Computed values

cubic GdB6 (Pm-3m, No. 221)
functional: HSE06+D3
formation energy: -0.49 eV atom⁻¹

GdVO4 (I41/amd)
functional: optB86b-vdW
formation energy: -3.17 eV atom⁻¹

Hf2Au (I4/mmm)
functional: PET-MAD (a learned potential that was trained on r²SCAN), at its own relaxed structure and not DFT's
formation energy: -0.45 eV atom⁻¹

Cu2ZnSnS4 (I-4)
functional: HSE06+D3
formation energy: -0.58 eV atom⁻¹
experimental value: formation enthalpy -467.6 kJ/mol, or -0.6058 eV/atom

YAg (Pm-3m)
functional: BEEF-vdW, with its ensemble's spread
formation energy: -0.32 eV atom⁻¹
experimental value: formation enthalpy -53.6 kJ/mol

CsCl-type TlI (Pm-3m, No. 221)
functional: rev-vdW-DF2
formation energy: -0.63 eV atom⁻¹
experimental value: TlI (Cmcm): formation enthalpy -123.8 kJ/mol (298 K)

GaAs
functional: rev-vdW-DF2
formation energy: -0.33 eV atom⁻¹
experimental value: formation enthalpy -71 kJ/mol (298 K)

orthorhombic MgB4 (Pnma, No. 62)
functional: AM05
formation energy: -0.12 eV atom⁻¹
experimental value: formation enthalpy -71.93 kJ/mol (calorimetry)

B2 ErAu
functional: MACE-MPA-0 (a learned potential that was trained on PBE), at its own relaxed structure and not DFT's
formation energy: -0.89 eV atom⁻¹

MnPSe3 (R-3)
functional: revPBE
remark: it relaxed far from the starting structure
formation energy: -0.29 eV atom⁻¹

Zn2MoO4(SeO3) (P21)
functional: GGA-PBE
formation energy: -1.49 eV atom⁻¹

Heusler Co2TiSn (Fm-3m)
functional: B3LYP
formation energy: -0.32 eV atom⁻¹
experimental value: formation enthalpy -154 kJ/mol (powder, 298 K, high-temperature direct synthesis calorimetry)

ferroelectric LiTaO3 (R3c, No. 161)
functional: B3LYP
formation energy: -3.00 eV atom⁻¹
experimental value: formation enthalpy -1416 kJ/mol (rhombohedral, powder, 298 K, oxide melt solution calorimetry with thermochemical cycle)

O3-LiCoO2
functional: r²SCAN+rVV10
formation energy: -1.79 eV atom⁻¹
experimental value: formation enthalpy -679.6 kJ/mol (powder, 300 K)

orthorhombic SbF3 (Ama2, No. 40)
functional: r²SCAN+rVV10, corrected for spin-orbit coupling
formation energy: -2.50 eV atom⁻¹
experimental value: formation enthalpy -915.5 kJ/mol (orthorhombic, 298 K)

GdScS3 (Pnma)
functional: LAK
formation energy: -2.25 eV atom⁻¹

cubic USi3 (Pm-3m, No. 221)
functional: r²SCAN-L
formation energy: -0.25 eV atom⁻¹
experimental value: formation enthalpy -128.9 kJ/mol, or -0.3339 eV/atom (tellurium reaction calorimetry)

delafossite AgInO2 (R-3m)
functional: GGA-PBEsol
formation energy: -1.08 eV atom⁻¹

cubic Cd4As2I3 (Pa-3, No. 205)
functional: MS2
formation energy: -0.31 eV atom⁻¹

phenakite (Be2SiO4)
functional: MACE-MPA-0 (a learned potential that was trained on PBE), at its own relaxed structure and not DFT's
formation energy: -2.73 eV atom⁻¹
experimental value: formation enthalpy -2117 kJ/mol (298 K, NIST-JANAF thermochemical tables)

hexagonal Laves phase TaFe2
functional: PBE+D3
formation energy: -0.25 eV atom⁻¹
experimental value: formation enthalpy -57.8 kJ/mol

NaB3O5 (P21/c)
functional: GGA-PBE
formation energy: -2.39 eV atom⁻¹
experimental value: formation enthalpy -2299.1 kJ/mol (monoclinic, 298 K)

tetragonal Mn2B (I4/mcm)
functional: BEEF-vdW
formation energy: -0.39 eV atom⁻¹
experimental value: formation enthalpy -91.6 kJ/mol (tetragonal, 298 K)

A15 Mo3Ga (Pm-3n)
functional: MS2
formation energy: -0.19 eV atom⁻¹
experimental value: formation enthalpy -66.4 kJ/mol, or -0.172 eV/atom (powder, high-temperature direct synthesis calorimetry)